Calculated properties

formula, space group, system, functional, remark, result, expt.
MgCu2-type Fe2Zr, -, -, BEEF-vdW, -, bulk modulus B 139 GPa, "bulk modulus = 148.2 GPa (C15 Laves, polycrystal, corrected for porosity, ultrasonic pulse-echo)"
BaCuB2O5, C2, -, PBE0, -, electronic part of the relative permittivity (εel) 2.90, -
C14 Laves phase NbFe2, P63/mmc, -, PBE, -, mean atomic volume 13.1 Å^3/atom, -
SiP2O7, "Pa-3, #205", -, r2SCAN+D3, the highest polar mode's, νTO(Γ) 1228 cm^-1, -
lithium oxide Li2O, "Fm-3m, #225", -, LAK, -, calculated smallest direct gap 6.36 eV, -
CaV2O6, C2/m, on the r2SCAN structure, "r2SCAN with independent particles and HSE06's gap, at 589 nm", -, index of refraction 2.05; double refraction 0.120, -
gallium molybdenum sulfide GaMo4S8, "F-43m, #216", -, PBE, -, lattice parameter a 9.813 Å, "a = 9.73 Å (single crystal, X-ray diffraction)"
pyrite-type MnTe2, -, -, revPBE, -, Mn spin moment 4.11 μB, "ordered moment = 5 μB (cubic, for Mn, 4.2 K)"
AsI3, "R-3, #148", structure from r2SCAN with the rVV10 vdW correction, PBE0, -, calculated smallest direct gap 3.54 eV, -
fluorite-type CoSi2, Fm-3m, -, vdW-DF3-opt2, -, lattice parameter a 5.342 Å, "a = 5.36 Å (fluorite, 298 K)"
CaC2, I4/mmm, -, r2SCAN, -, formation energy per atom -0.14 eV atom⁻¹, "formation enthalpy = -59.8 kJ/mol (C11, 298 K)"
delafossite InCuO2, "R-3m, #166", -, vdW-DF2, -, lattice parameter a 3.427 Å; cell parameter along the c axis 17.783 Å, "a = 3.29, c = 17.39 Å (3-layer polytype, powder)"
orthorhombic perovskite GaLaO3, -, -, HSE06, -, formation energy per atom -2.80 eV atom⁻¹, -
β-GaS, "P63/mmc, #194", -, PBE0, -, εs 6.8, static permittivity = 8.63 (average over crystal directions)
GdRh2Si2, I4/mmm, -, B3LYP, -, formation energy per atom -1.16 eV atom⁻¹, -
Ba(IO3)2·H2O, C2/c, -, MS2, -, formation energy per atom -1.11 eV atom⁻¹, formation enthalpy = -1296 kJ/mol for Ba(IO3)2(H2O) (monoclinic)
LiCsSO4, "Pnma, #62", -, SCAN, -, formation energy per atom -2.10 eV atom⁻¹, -
Bi2Ge3O9, "P63/m, #176", -, vdW-DF3-opt2, -, formation energy per atom -1.64 eV atom⁻¹, -
alpha-GeS, -, structure from r2SCAN with the rVV10 vdW correction, DD-RSH-CAM with spin-orbit coupling, -, calculated smallest direct gap 1.70 eV, "smallest direct gap = 1.6 eV (single crystal, room-temperature absorption)"
C14 Cr2Ti, -, -, revPBE+D3, -, aggregate shear modulus 81.0 GPa; effective isotropic Young modulus Y 216 GPa; isotropic Poisson's ratio 0.333; C11 348 GPa; C12 150 GPa; C13 156 GPa, -
NaCl-type BaSe, -, -, r2SCAN+rVV10, -, lattice parameter a 6.608 Å, a = 6.6 Å
strontium boride SrB6, "Pm-3m, #221", -, BEEF-vdW, -, formation energy per atom -0.47 eV atom⁻¹, formation enthalpy = -50.4 kcal/mol (298 K)
thallium tantalum sulfide Tl4Ta2S11, "P-1, #2", structure from r2SCAN with the rVV10 vdW correction, B3LYP, -, calculated E_gap 2.58 eV, -
rock-salt LaTe, -, -, vdW-DF2, -, C33 113 GPa; C44 8.6 GPa; C66 8.6 GPa, -